1. tetragonal TiAgAl₆ [P4/mmm], on the lattice of TiCuAl6: DFT (r2SCAN) ⟨d_NN⟩ 2.758 Å, avg. NN distance at the Ag site (12 neighbors) 2.790 Å
2. monoclinic CdZn₃Se₂Te₂ [Cm], +1.2% biaxial strain in the (001) plane: DFT (PBEsol) wavenumber of the lowest-lying optical phonon at the Brillouin zone centre (negative if imaginary) 37.93 cm^-1
3. tetragonal PtCd₃ [P4/mmm], on the lattice of PtAu3: DFT (r2SCAN) ⟨d_NN⟩ 2.815 Å, avg. NN distance at the Cd site (12 neighbors) 2.905 Å
4. Ga3TeSe2 [Cm], +1% biaxial strain in the (001) plane: r2SCAN+D3(BJ) computed band gap 1.19 eV
5. fluorite calcium fluoride, +2% uniaxial strain along [110]: r2SCAN+D4 (remark: without LO-TO splitting) maximum zone-center phonon frequency (no LO-TO splitting) 333 cm^-1 [measured: unstrained CaF2 (fluorite, Fm-3m): highest zone-centre phonon 320 cm⁻¹ (Raman spectroscopy)]
6. tetragonal NbNi₂In [P4/mmm]: DFT (LDA) formation enthalpy -0.18 eV/atom
7. triclinic K₃ZnF₆ [P1̄]: vdW-DF-C09 average DOS within approximately ±0.2 eV of the Fermi level 1.052 states/eV per atom
8. rhombohedral Cd₃Hg₂Zn₂Se₇ [R3m]: hybrid DFT (HSE06) computed minimum vertical band gap 0.836 eV
9. cubic ScNbCr₄ [F4̄3m]: MACE-MPA-0 (machine-learned potential) isotropic aggregate V_P 6.022 km/s, transverse acoustic velocity v_T in polycrystalline form 2.758 km/s, elastic Debye temperature θ_D 379.6 K
10. rhombohedral H₆O₂ICl [R3m], -3% biaxial strain in the (0001) plane: DFT (LDA) (remark: doubtful: it relaxed to a cell whose proportions differ from the given one's by over 8%) average volume per atom 12.4 A^3/atom
11. Zn2SeTe [R3m]: PBEsol+D3 computed band gap 0.59 eV [measured: ZnSe0.5Te0.5 (alloy, F-43m): band gap 2.12 eV]
12. V2NAs [P63/mmc]: MS-PBEl computed band gap 0.00 eV
13. tetragonal HfTiWSn [P4mm]: DFT (PBEsol) (remark: without LO-TO splitting) maximum zone-center phonon frequency (no LO-TO splitting) 267 cm^-1
14. rhombohedral BTe [R3̄m]: r2SCAN+D3(BJ) (remark: without LO-TO splitting) maximum zone-center phonon frequency (no LO-TO splitting) 999 cm^-1
15. Ta2MnFeRu4 [I4/mmm]: DFT (LDA) (remark: doubtful: it includes the strain energy of another functional's geometry) formation enthalpy -0.07 eV/atom
16. monoclinic NbF₄ (niobium tetrafluoride) [P2₁/c], on the lattice of VF4: r2SCAN+rVV10 ⟨d_NN⟩ 1.925 Å, avg. NN distance at the Nb site (6 neighbors) 1.964 Å